When EuO (Fm-3m) is measured, the formation enthalpy is -587.4 kJ/mol (rock-salt, 298 K). We ran MACE-MPA-0 (machine-learned potential) on cubic EuO in Fm-3m, no. 225 and found that its heat of formation is -2.9 eV atom⁻¹.
When the (11-20) surface of rhombohedral ordered In0.5Al0.5P0.5As0.5 in R3m, no. 160 (d_slab = 8.2 Å) is calculated with PBEsol, the ionization potential is 5.3 eV.
Measurements on Au (Fm-3m) find a mean surface energy of 1.41 J/m² (near melting point). We ran EAM (force field) on the (311) surface of Au (d_slab = 11.1 Å) and found that its surface formation energy is 1.5 J/m2.
When a neutral gallium monovacancy (V_Ga) in monoclinic ordered In0.5Ga0.5Sb in Cm, no. 8 (36 atoms/cell) is calculated with PBE, the density of states N(E) averaged over approximately EF ± 0.4 eV is 0.380 states/eV per atom.
When the (001) surface of CoAl2 in P2/m (6.3 Å film) is calculated with LDA, the density of states N(E) averaged over approximately EF ± 0.2 eV is 0.625 states/eV per atom.
We ran PBEsol on the (11-20) surface of anti-CdI2-type Ag2F (d_slab = 5.9 Å) and found that its density of states N(E) averaged over approximately EF ± 0.2 eV is 0.174 states/eV per atom.
We ran PBEsol on the (010) surface of orthorhombic ordered Zr0.5Ti0.5Si in Pmn2_1, no. 31 (d_slab = 6.8 Å) and found that its density of states N(E) averaged over approximately EF ± 0.2 eV is 0.585 states/eV per atom.
When monoclinic BiSbTe3 in Cm, no. 8 is calculated with PBE+D3(BJ), the heat of formation is -0.2 eV atom⁻¹.
We ran PBE on the (001) surface of scheelite-type PbWO4 in I4_1/a, no. 88 (d_slab = 12.3 Å) and found that its ionization potential is 7.3 eV.
When the (11-20) surface of rhombohedral B2NP in R3m, no. 160 (d_slab = 5.8 Å) is calculated with rVV10 (remark: doubtful: it includes the strain energy of another functional's geometry), the surface formation energy is 0.0 J/m2.
We ran PBE on neutral antisite nitrogen on the carbon sublattice (N_C) in rhombohedral Ti2CN in R-3m, no. 166 (28 atoms/cell) and found that its density of states N(E) averaged over approximately EF ± 0.4 eV is 0.337 states/eV per atom.
We ran r2SCAN+rVV10 on tellurium-site selenium (Se_Te) in hexagonal WZrS2Te2 in P-6m2, no. 187 (substituted fraction x = 1/8) (remark: doubtful: it includes the strain energy of another functional's geometry) and found that its substitution energy is -0.7 eV.
When oxygen-site nitrogen (N_O) (site 4 of 4) in monoclinic ordered Hf0.5Zr0.5O2 in Pc, no. 7 (substituted fraction x = 1/16) is calculated with SevenNet-l3i5 (machine-learned potential), the substitution energy is 5.3 eV.
When YIrC2 in Amm2 is calculated with PBE, the lattice parameter a is 3.595 Å, the lattice constant b is 4.632 Å, the length of lattice vector c is 6.550 Å, the density ρ is 9.291 g/cm3, the avg. NN distance rNN is 1.877 Å and the shortest interatomic contact is 1.371 Å.
In the lab, TaSe2 (P63/mmc) shows a work function of 5.5 eV (film, 4 layers, in-situ ultraviolet photoemission). We ran r2SCAN on a 2D form of 6R-TaSe2 (number of layers: 2) (remark: doubtful) and found that its work function φ is 5.5 eV.
We ran WC on triclinic ordered Sn0.25Ge0.5Si0.25O2 in P-1, no. 2 and found that its electron band mass is 0.22 m₀.
When a 2D form of Pt3Se2S4 is calculated with LDA, the EA is 4.7 eV.
In experiments on undoped W0.5Mo0.5S2 (alloy, P63/mmc), the band gap is 1.4 eV (photoluminescence at ambient conditions). We ran r2SCANh on molybdenum-site antimony (Sb_Mo) in hexagonal ordered W0.5Mo0.5S2 in P-6m2, no. 187 (substituted fraction x = 1/4) and found that its calculated largest energy gap near the Fermi level is 0.403 eV and its calculated energy gap between occupied and unoccupied states is 0.000 eV.
Experimentally, GaTe0.5Se0.5 (alloy, monoclinic, C2/m) has a band gap of 1.8 eV (nanostructure, photoluminescence). We ran rVV10 on a 2D form of rhombohedral ordered GaTe0.5Se0.5 in R3m, no. 160 (number of layers: 2) and found that its calculated smallest direct gap is 0.737 eV.
We ran PBE on the (100) surface of tetragonal LaIrGe3 in I4mm, no. 107 (d_slab = 6.7 Å) and found that its work function φ is 4.0 eV.
When the (11-20) surface of CdNiO2 in P3m1 (9.8 Å film) is calculated with LDA, the density of states N(E) averaged over approximately EF ± 0.2 eV is 0.626 states/eV per atom, the degree of spin polarisation around EF is -59.00 % and the largest single-site spin moment (m_max) is 1.375 μB.
When neutral antisite tungsten on the molybdenum sublattice (W_Mo) in monoclinic ordered W0.5Mo0.5GeSi in C2/m, no. 12 (36 atoms/cell) is calculated with PBEsol, the mean outward displacement of first-shell atoms from the defect site is 0.003 Å and the displacement d_max of the most displaced host atom is 0.004 Å.
We ran PBE on the (111) surface of cubic PdTe2 in Pa-3, no. 205 (d_slab = 11.4 Å) and found that its work function φ is 4.9 eV.
We ran r2SCAN on tungsten-site bismuth (Bi_W) (site 1 of 2) in a sheet of W2MoS6 (25% Bi-doped) (remark: doubtful) and found that its total magnetization of the cell is 0.500 μB and its largest single-site spin moment (m_max) is 0.200 μB.
We ran r2SCAN on a neutral ruthenium monovacancy (V_Ru) in cubic RuGe in Pm-3m, no. 221 (Ru-rich environment, 32 atoms per supercell) and found that its defect formation enthalpy ΔHf is 1.4 eV.
When rhombohedral GeSi13 in R3m, no. 160 is calculated with PBE, the lattice parameter a is 3.885 Å and the length of lattice vector c is 66.60 Å.
We ran PBE on cubic ordered K2Se0.25S0.75 in Pm-3m, no. 221 and found that its polycrystalline transverse sound velocity is 2.220 km s⁻¹ and its Debye temperature from elastic wave velocities is 223.6 K.
We ran SCAN on the (110) surface of orthorhombic Na2ZnGeO4 in C222_1, no. 20 (d_slab = 10.9 Å) and found that its calculated Eg is 3.2 eV.
We ran PBE on a neutral nitrogen monovacancy (V_N) (site 2 of 2) in monoclinic ScGa2Al3N6 in C2/m, no. 12 (36 atoms/cell) and found that its mean outward displacement of first-shell atoms from the defect site is -0.015 Å and its displacement d_max of the most displaced host atom is 0.203 Å.
We ran PBE+U on a (100) film of Pd2PtCo3O6 (about 13 Å thick (on the ordered crystal's own axes), with S for the outermost O) and found that its work function φ is 5.2 eV.
When selenium-site phosphorus (P_Se) (next to 1 Pt and 2 Ti) in monoclinic TiPtSe2Te2 in Pm, no. 6 (substituted fraction x = 1/8) is calculated with r2SCAN+D3(BJ), the substitution energy is 1.2 eV.
We ran PBE on the (010) surface of orthorhombic ordered Ta0.5Nb0.5As0.5P0.5 in Imm2, no. 44 (d_slab = 6.8 Å) and found that its work function φ is 4.7 eV.